formula, space group, theory, calculated band gap [eV], observed
tetragonal chalcocite (Cu2S), -, DFT-HSE06, 1.8, "Cu2S (chalcocite, P21/c): band gap = 1.2 eV (direct)"
Ni6CuGe, Fm-3m, DFT-r2SCAN, 0.0, -
SrLu2S4, Cmcm, DFT-HSE06, 2.2, -
Ru5OsAl7, I4mm, DFT-r2SCAN, 0.0, -
MgAl2O4, Pnma, DFT-HSE06, 6.6, -
ScV2C2, R-3m, DFT-r2SCAN, 0.0, -
MgFe, P6/mmm, DFT-PBEsol, 0.0, -
Mn, I-43m, DFT-r2SCAN, 0.0, "band gap = 0 eV (α, a metal, no gap)"
Zn16Al15Si2As15S16, R3m, r2SCANh, 2.1, -
HgInPSe, Pmn21, DFT-HSE06, 0.7, -
MgZn2O3, Cmc21, DFT-HSE06, 3.4, "MgZn2O3 (alloy, P63mc): band gap = 3.99 eV (film, optical transmission)"
Ta2OsHg, P4/nmm, DFT-r2SCAN, 0.0, -